Simulation summary

r2SCAN+rVV10 run on coulsonite (V2FeO4) finished: volume = 10.4 Å³ per atom [experimental value: volume 10.79 Å³/atom (diffraction)]
r²SCAN run on Cs2Sb [Pnma] finished: formation energy = -0.58 eV per atom
optB88-vdW run on CeSn3 [Pm-3m] finished: spin moment of Ce = 0.83 μB
r2SCANh run on cubic BaTiO3 [Pm-3m] finished: theoretical least direct gap = 3.08 eV [experimental value: band gap 3.41 eV (thermal gap from high-temperature equilibrium conductivity (above 600 C), conductivity minimum vs PO2)]
optB86b-vdW run on PtAs2 [Pa-3] finished: isotropic shear modulus = 87.3 GPa, isotropic Young's modulus = 218 GPa, isotropic Poisson's ratio = 0.247, elastic constant C11 = 305 GPa, elastic constant C12 = 63.3 GPa, elastic constant C13 = 63.3 GPa
BEEF-vdW run on MgBr2 [P-3m1] finished: lattice constant a = 3.914 Å, lattice constant c = 6.631 Å [experimental value: a = 3.81, c = 6.26 Å (CdI2 type)]
vdW-DF3-opt2 run on fluorite CaF2 (remark: without LO-TO splitting) finished: highest zone-center phonon frequency = 324 cm⁻¹ [experimental value: highest zone-centre phonon 323 cm⁻¹ (fluorite, single crystal, 300 K, Raman spectroscopy)]
r2SCAN+rVV10 run on Na2Ga2GeS6 [Fdd2] finished: volume = 23.2 Å³ per atom [experimental value: volume 23.31 Å³/atom (293 K, diffraction)]
LDA run on Zn2Ca [Imma] finished: volume = 19.1 Å³ per atom
BLYP run on In2HgTe4 [I-42m] finished: isotropic shear modulus = 10.4 GPa, isotropic Young's modulus = 26.0 GPa, isotropic Poisson's ratio = 0.247, elastic constant C11 = 27.3 GPa, elastic constant C12 = 15.7 GPa, elastic constant C13 = 11.1 GPa [experimental value: C11 43.1 GPa (defect stannite, single crystal, 77 K, ultrasonic), C12 25.4 GPa (defect stannite, single crystal, 77 K or room temperature, ultrasonic pulse superposition), C13 21.8 GPa (defect stannite, single crystal, 77 K or room temperature, ultrasonic pulse superposition)]
PBE0 run on B2 CoTi finished: lattice constant a = 3.018 Å [experimental value: a = 2.991 Å (bcc, X-ray diffraction)]
r2SCAN0 run on Bi3O4Cl [C2/c], structure from r2SCAN relaxation finished: theoretical band gap = 4.63 eV [experimental value: optical gap 2.79 eV (powder, indirect)]